Calculated properties

DFT (PBEsol) run on HNiO2 (#12) finished: net magnetization = 0.00 Bohr magnetons per atom
DFT (PBEsol) run on RhCoCuNi (#25), Pmm2 ordering, 50% unlike pairs finished: net magnetization = 0.82 Bohr magnetons per atom
DFT (PBE) run on Mn3Co3Pt2 (#115), uniaxial [001] strain of -0.5% finished: net magnetization = 1.81 Bohr magnetons per atom
vdW-DF-cx run on Sr2HfRuO6 (#12), +4.5% biaxial strain in (001), no Poisson relaxation finished: net magnetization = 0.20 Bohr magnetons per atom
DFT-LDA run on vanadium dioxide (#74), spin-polarized, FM finished: net magnetization = 0.33 Bohr magnetons per atom
AM05 run on Fe3Pd4Ni2Si3 (#164) finished: net magnetization = 0.81 Bohr magnetons per atom
PBE+U run on InFe3Ga2O9 (#63) finished: net magnetization = 0.00 Bohr magnetons per atom
DFT (PBE) run on cubic Mn3Ga (#225) (remark: not the ground state) finished: net magnetization = 0.85 Bohr magnetons per atom [expt.: Mn3Ga (cubic D0_3, Fm-3m): saturation moment per atom 0.133 μB (film, 300 K, on V-buffered MgO, possible atomic disorder)]
DFT-LDA run on Fe2CoPd (P4/mmm) finished: net magnetization = 1.88 Bohr magnetons per atom
DFT (PBE) run on La3RuAl2O9 (P4/mmm) finished: net magnetization = 0.05 Bohr magnetons per atom
DFT-LDA run on MnCoS (#216), pressure: 6 GPa finished: net magnetization = 1.33 Bohr magnetons per atom
r2SCAN meta-GGA run on La2Mn3AuSi4 (#115), biaxially strained by +1.5% in the (001) plane finished: net magnetization = 0.95 Bohr magnetons per atom
DFT (PBEsol) run on RuCoPtAg (#47) finished: net magnetization = 0.85 Bohr magnetons per atom
DFT (PBE) run on manganese telluride (#63) finished: net magnetization = 0.00 Bohr magnetons per atom
r2SCAN meta-GGA run on MoCr3O8 (#65), pressure: 6 GPa finished: net magnetization = 0.67 Bohr magnetons per atom
DFT (PBE) run on NaNdS2 (#166), biaxially strained by -0.5% in the (0001) plane finished: net magnetization = 0.75 Bohr magnetons per atom
WC run on Li4Ru3NiO8 (R-3m) finished: net magnetization = 0.37 Bohr magnetons per atom
rSCAN run on L12 PtNi3 (#221), with the lattice vectors of MnNi3 finished: net magnetization = 0.67 Bohr magnetons per atom [expt.: unstrained PtNi3 (Cu3Au type (L1_2), ordered, Pm-3m): saturation moment per atom 0.38 μB (annealed, ordered; extrapolated to 0 K)]
DFT-LDA run on LaCr2BO6 (#155) finished: net magnetization = 0.00 Bohr magnetons per atom
DFT (PBE) run on neodymium monosulfide (#225), uniaxial [001] strain of -1.2% finished: net magnetization = 1.82 Bohr magnetons per atom
DFT (PBEsol) run on VOBr, sheet finished: net magnetization = 0.67 Bohr magnetons per atom
DFT (PBE) run on Fe3Co2Ni (#65), uniaxial [010] strain of -1.5% finished: net magnetization = 2.04 Bohr magnetons per atom
HSEsol run on ScBi2FeO6 (#146), uniaxial [0001] strain of +1.5% (remark: not the ground state) finished: net magnetization = 0.50 Bohr magnetons per atom
r2SCAN meta-GGA run on LiCrS2 (#12), biaxially strained by +0.8% in the (001) plane finished: net magnetization = 0.00 Bohr magnetons per atom
DFT (PBE) run on Sr2RuNbO6 (#123), biaxially strained by -1.5% in the (001) plane (remark: doubtful) finished: net magnetization = 0.11 Bohr magnetons per atom
rev-vdW-DF2 run on La2RuAlO6 (#123), pressure: 6 GPa finished: net magnetization = 0.02 Bohr magnetons per atom
DFT-LDA run on ReAg2Cl6 (R-3) (remark: not the ground state) finished: net magnetization = 0.33 Bohr magnetons per atom
WC run on FeCo3S8 (#148) finished: net magnetization = 0.20 Bohr magnetons per atom
DFT (PBEsol) run on GdAgGe (#189) finished: net magnetization = 2.34 Bohr magnetons per atom
PBE+U run on Eu2PdSi3 (P6/mmm) finished: net magnetization = 0.00 Bohr magnetons per atom
DFT-LDA run on Mn2PF (#166) (remark: not the ground state) finished: net magnetization = 1.70 Bohr magnetons per atom
WC run on Ni3Pd (#12) finished: net magnetization = 0.58 Bohr magnetons per atom [expt.: Ni0.75Pd0.25 (alloy, Fm-3m): saturation moment per atom 0.59 μB]